crystal & space group & case & theory & remark & result & measured \\
\hline
Pt2Si & P63/mmc & - & SevenNet-l3i5 (machine-learned potential) & - & volume per atom 15.2 A^3/atom & Pt2Si (I4/mmm): volume 15.49 Å³/atom (diffraction) \\
NaLiPb2Cl6 & R3 & - & DFT-PBEsol & - & volume per atom 26.1 A^3/atom & - \\
Hf3ZrO8 & I-42m & +2% biaxial strain in the (001) plane, other dimensions held & HSE06@PBE & - & calculated VBM–CBM gap 6.10 eV & - \\
AuRhGeS4 & Imma & - & DFT-HSE06 & - & distance from gold to the furthest atom in its first coordination sphere 2.453 Å & - \\
Sr3MnFeO7 & Cmcm & - & DFT-PBEsol & not the ground state & heat of formation -2.35 eV/atom & - \\
SnGeS4 & - & sheet & DFT-PBEsol & - & calculated VBM–CBM gap 0.94 eV & - \\
C8H12O4 & P-1 & - & DD-RSH-CAM & - & calculated Eg^dir 8.113 eV & - \\
ZrTaV6 & Amm2 & on the lattice of ZrTaNb6 & DFT-PBEsol & doubtful: a control may not isolate what it is meant to, or may not be quite as described & mean density of states in a window of roughly ±0.2 eV centred on EF 1.545 states/eV per atom & - \\
C7H8N4Te & P21 & -1% biaxial strain in the (010) plane & r²SCAN+D3(BJ) & doubtful & hole conductivity effective mass (directional harmonic mean) 3.884 m_e & - \\
In7Te & Fm-3m & uniaxial [110] strain of -0.75% & DFT-PBEsol & doubtful: the k-mesh, or the interpolation on it, may be too coarse & mean density of states in a window of roughly ±0.2 eV centred on EF 0.382 states/eV per atom; strain energy 0.129 meV per atom; uniaxial normal stress (compression negative) -0.258 GPa & - \\
C24H10F24N10Ir2 & P-1 & - & vdW-DF-cx & doubtful: it includes the strain energy of another functional's geometry & heat of formation -0.81 eV/atom & - \\
CoCu3Ni3 & Imm2 & - & PET-OMat-S (machine-learned potential) & without LO-TO splitting & highest optical phonon frequency at Γ 272 cm^-1 & - \\